Calculated properties

Within SevenNet-0 (machine-learned potential), rhombohedral NiAl3 [R-3m, rhombohedral] is found to have a mean atomic volume of 14.5 Å^3/atom. Within PBEsol, monoclinic Mg2Cd2HgSe5 [C2, monoclinic] is found to have a mean atomic volume of 27.4 Å^3/atom. Within PET-OMAD-S (machine-learned potential), cubic MoAl12 [Im-3, cubic] is found to have a mean atomic volume of 16.4 Å^3/atom. Within PBEsol, monoclinic HgAl2Se4 [C2, monoclinic] is found to have a mean atomic volume of 25.4 Å^3/atom. When HgAl2Se4 (I-4) is measured, the volume is 24.99 Å³/atom (diffraction).